DFT results

Task: estimate the HSEsol result for a 2D slab of WMoSe₄ (tungsten molybdenum selenide) (remark: doubtful: the step to a band edge, which was taken from another method's bands, may not hold here).
Answer: ionization energy 5.43 eV

Task: estimate the DFT-PBEsol result for the (001) surface of ZrSi2 in Cmcm (3.7 Å film).
Answer: average nearest-neighbor distance 2.487 angstrom, z_max − z_min of the slab's atomic positions 2.061 angstrom and minimum atomic pair distance r_min 2.356 angstrom

Q: What does DFT-r2SCAN give for neutral Hf_Zr in Y-Hf-Zr compound YHf₂Zr in Pmm2, #25 (32 atoms/cell)?
A: The avg. 1NN radial relaxation around the defect (+ outward, − inward) is -0.010 angstrom and the maximum host-atom displacement is 0.017 angstrom.

Q: What does DFT-PBEsol give for the (110) face of Ti-Mo-Al compound Ti₂MoAl in Fm-3m, #225 (4.4-Å-thick slab)?
A: The surface energy σ is 2.29 J/m².

Q: What does HSE06@PBE give for the (111) face of Si (hydrogen-terminated film, 9.4 Å thick)?
A: The ionization energy is 5.16 eV.

Q: What does DFT-HSE06 give for the (010) surface of Os2P2NCl in Pc (5.6 Å film)?
A: The computed VBM–CBM gap is 0.76 eV.

Q: What does DFT-PBE give for neutral Ge_Sn (site 3 of 4) in Ge2 Sn1 in P3m1, #156 (36 atoms/cell)?
A: The avg. 1NN radial relaxation around the defect (+ outward, − inward) is -0.144 angstrom and the maximum host-atom displacement is 0.155 angstrom.

Q: What does DFT-PBEsol give for neutral V_C in HfC (hafnium carbide) in I4/mmm, #139 ((001)-oriented, in-plane biaxial strain of +0.5%, supercell size 32 atoms)?
A: The avg. 1NN radial relaxation around the defect (+ outward, − inward) is 0.078 angstrom and the maximum host-atom displacement is 0.080 angstrom.

Q: What does TPSS give for Sc substituting for Ca in CaHgGeSb2 in P-6m2 (12.5% Sc) (remark: doubtful: the cells may differ in a second way, such as a distortion that only some of them made, so their differences needn't come from the stated change)?
A: The density of states N(E) averaged over approximately EF ± 0.4 eV is 0.424 states/eV per atom.

Q: What does PBE+D3(BJ) give for a sheet of FeS in P4/nmm (2 layers) (remark: doubtful)?
A: The average nearest-neighbor distance is 2.158 angstrom, the thickness d from the bottommost to the topmost atom is 7.361 angstrom and the average interlayer spacing is 4.918 angstrom.

Q: What does MEAM (force field) give for the Mn-Fe compound MnFe₅ in P2/m, #10?
A: The cell volume per atom is 11.8 Å³ per atom.

Task: estimate the DFT-PBEsol result for the (100) surface of LaTiSi2 in Pmn21 (9.3 Å film).
Answer: surface energy σ 1.24 J/m²

Q: What does PBE0 give for SnBiSbTe4 in R3m?
A: The computed Eg^dir is 1.069 eV.

Task: estimate the vdW-DF-C09 result for neutral V_Ge (site 2 of 2) in C1 Ge2 Sn3 in P3m1, #156 (vs. pure elements, 24 atoms/cell) (remark: doubtful: it includes the strain energy of another functional's geometry).
Answer: ΔEf 0.27 eV

Task: estimate the LAK result for neutral V_N in Ge2 N4 Si1 in I-42d, #122 (28 atoms/cell).
Answer: computed widest DOS gap near the Fermi level EF 0.997 eV and computed gap between the highest occupied and lowest unoccupied levels 0.628 eV

Task: estimate the BLYP result for the (001) surface of B20 MnSi in P213 (8.9 Å film).
Answer: density of states N(E) averaged over approximately EF ± 0.2 eV 0.548 states/eV per atom, spin polarisation of the electronic states near the Fermi level -41.90 % and largest local magnetic moment (spin contribution) 2.844 μB

Task: estimate the DFT-PBEsol result for F_O (next to 2 Hf) in Ba₃HfTi₂O₉ (barium hafnium titanium oxide) in Cmm2, #35 (1 of 18 replaced).
Answer: substitution energy 0.40 eV

Q: What does DFT-PBE give for In_Zn in Zn-Al compound Zn₂Al₅ in C2/m, #12 (+1.5% (001) biaxial strain ({311} of the parent cubic lattice), 1 out of 10 replaced) (remark: doubtful)?
A: The substitution energy is 0.44 eV.

Q: What does DFT (LDA) give for neutral V_Pb in 2H-PbI₂ (in-plane strain: -3% biaxial, plane: (0001), cell size: 27 atoms, μ_Pb at the Pb-rich limit) (remark: doubtful: it includes the strain energy of another functional's geometry)?
A: The ΔEf is 3.28 eV.

Q: What does PBE+D3(BJ) give for SnTaVS₆ (tin tantalum vanadium sulfide) in P312, #149?
A: The cell volume per atom is 19.8 Å³ per atom.

Task: estimate the DFT-PBEsol result for the (110) face of Ta-Ru-Al compound TaRu₂Al in P4/mmm, #123 (8.7-Å-thick slab).
Answer: average nearest-neighbor distance 2.591 angstrom, z_max − z_min of the slab's atomic positions 6.731 angstrom and minimum atomic pair distance r_min 2.540 angstrom

Q: What does DFT-PBE give for neutral V_Sb (site 2 of 3) in Ga1 In3 P1 Sb3 in Pmm2, #25 (32 atoms/cell)?
A: The avg. 1NN radial relaxation around the defect (+ outward, − inward) is -0.188 angstrom and the maximum host-atom displacement is 0.716 angstrom.

Q: What does DFT-PBEsol give for C7 Si5 in Cm, #8?
A: The cell volume per atom is 10.4 Å³ per atom.

Q: What does DFT-PBE give for rock-salt YbSe in Fm-3m (remark: 4f levels left out)?
A: The computed VBM–CBM gap is 1.95 eV.
Measurements on it find a band gap of 1.45 eV (upper end of a quoted experimental range).

Q: What does DFT-PBE give for the (11-20) surface of NiCuAl3 in P3m1 (6.1 Å film) (remark: doubtful: it includes the strain energy of another functional's geometry)?
A: The surface energy σ is 1.36 J/m².

Task: estimate the rev-vdW-DF2 result for neutral Mo_Te in Mo1 S3 Te1 W1 in P3m1, #156 (vs. pure elements, 24 atoms/cell).
Answer: ΔEf 3.36 eV

Q: What does DFT-PBEsol give for SnGe2N4 in I-42d?
A: The electron band mass is 0.15 m_e.

Q: What does r2SCAN+SOC give for a neutral Au vacancy in LiAu2 in P-3m1 (under +1.2% of biaxial strain in the (0001) plane ({111} on the underlying cubic axes), 27-atom cell, Li-rich) (remark: doubtful: it includes the strain energy of another functional's geometry)?
A: The ΔEf is 0.33 eV.

Task: estimate the DFT-PBEsol result for As3 Ga5 P2 in Imm2, #44.
Answer: ΔHf -0.35 eV per atom

Q: What does DFT-PBE give for neutral C_Si in C2 Si1 W1 in R3m, #160 (28 atoms/cell)?
A: The density of states N(E) averaged over approximately EF ± 0.4 eV is 0.374 states/eV per atom.

Q: What does DFT-PBE give for Al_Si (site 3 of 6) in Ge5 Si6 Sn1 in P3m1, #156 (16.7% Al substitution)?
A: The density of states N(E) averaged over approximately EF ± 0.4 eV is 0.147 states/eV per atom.

Q: What does DFT-PBEsol give for the (100) surface of AlSc4N5 in I4/m (10.4 Å film)?
A: The ionization energy is 3.72 eV.